Calculated properties

formula; symmetry; case; experiment; functional; formation energy [eV per atom]
NbSi7O16; P1; -; -; r2SCAN meta-GGA; -2.9
YW7S16; R3m; -; -; HSE06+D3; -0.8
KC4ON3H2; P2_1/c; -; -; r²SCAN+rVV10; -0.3
Cd4Te2SeS; I-42m; -; -; r²SCAN+rVV10; -0.6
Sr12HgCo5Si12O42; P1; -; -; r²SCAN+U; -3.0
TiMnAs; P-62m; -; -; r²SCAN+rVV10; -0.8
ZnGaAlO4; Imma; -; -; r2SCAN meta-GGA; -2.4
Th2RuAl3; P6_3/mmc; -; -; r2SCAN meta-GGA; -0.5
ZrNb2SiC; Cmcm; -; -; r2SCAN meta-GGA; -0.8
fcc Co; -; spin-restricted; Co (β, fcc, Fm-3m): formation enthalpy 0.11 kcal/mol (298 K, relative to hexagonal α-Co); r2SCAN meta-GGA; 0.5
Y4In2O; I4/mmm; -; -; r²SCAN+rVV10; -1.3
Cu2HgSnTe2Se2; C2; -; -; r²SCAN+rVV10; -0.2
Ho5In2Te2; Cmce; -; -; r2SCAN meta-GGA; -1.0
Ce4Ni3Ga; Pmm2; -; -; r2SCAN meta-GGA; -0.3
TiRhZn; P6_3/mmc; -; -; r2SCAN meta-GGA; -0.5
Sc2NiAg; P4/mmm; -; -; r2SCAN meta-GGA; -0.4
Hf2ZrN4; Pnma; -; -; r2SCAN meta-GGA; -1.8
Na2Mg2O3; P2_1/c; -; -; r2SCAN meta-GGA; -2.2
Sc3Si6N11; P4bm; -; -; r²SCAN+rVV10; -1.5
Pr24Mg7Mo; P4/mmm; -; -; DFT (PBEsol); 0.0
RbAg15Ga16Se24S8; P1; -; -; HSE06 hybrid DFT; -0.6
Rb3NaNb4(PO4)8; P1; -; -; HSE06 hybrid DFT; -2.5
Y2CrSbO7; Imma; -; -; r2SCAN meta-GGA; -2.9
Ba8SrZn7As8F8; I-4m2; -; -; r²SCANh; -2.2
La4Ge2Bi; I-42d; -; -; r²SCAN+rVV10; -1.0
In28Ga3BO48; P-1; -; -; r2SCAN meta-GGA; -1.8
Cu2MnGeSe4; Pmn21; -; -; r2SCAN meta-GGA; -0.5
AlN; -; spin-restricted; AlN (P63mc): formation enthalpy -76.5 kcal/mol (298 K); r2SCAN meta-GGA; -1.6
L12 ScRh3; -; -; formation enthalpy -207 kJ/mol (give or take 0.015, by direct synthesis calorimetry); r2SCAN meta-GGA; -0.6
HfSnO4; Pmn2_1; spin-restricted; -; r2SCAN meta-GGA; -2.8
GeVO(PO4); P-1; -; -; HSE06 hybrid DFT; -2.2
Ti4RuAg; P4/mmm; -; -; r2SCAN meta-GGA; -0.3